DFT results

compound	symmetry	system	theory	result	experiment
Cd3In2GeO8	Cm	fixed Cd3In2SiO8 cell	GGA-PBE	calculated band gap 0.00 eV	-
Pb3ZrTi2O9	Pmm2	-4.5% equibiaxial strain in (010)	GGA-PBEsol	calculated band gap 1.85 eV	-
CaCN2	R-3m	under +4.5% shear between [0001] and [1-100]	GGA-PBE	static dielectric constant 8.4	-
LiInO2	I41/amd	P = 10 GPa	GGA-PBEsol	change in volume -8.317 %	-
LiOH	P4/nmm	+1.5% strain along the [100] axis, no transverse cell relaxation	PBE+D3(BJ)	mean distance to the nearest neighbour 1.295 Å; shortest distance from H to its first shell of neighbours 0.970 Å; longest distance from H to its first shell of neighbours 0.970 Å	-
TaVN2	P3m1	under uniaxial strain of -3% in the [0001] direction	r²SCAN	mean transverse strain 0.670 %	-
tausonite (SrTiO3)	-	P = 4 GPa	GGA-PBEsol	volume 11.6 Å³ per atom	SrTiO3 (Pm-3m) at ambient pressure: volume 11.91 Å³/atom (diffraction)
MnCoNi6	R-3m	P = 4 GPa	GGA-PBEsol	lattice constant a 3.904 Å; lattice constant c 19.11 Å; density 9.203 g/cm³; mean distance to the nearest neighbour 2.377 Å; shortest distance from Mn to its first shell of neighbours 2.395 Å; longest distance from Mn to its first shell of neighbours 2.395 Å	-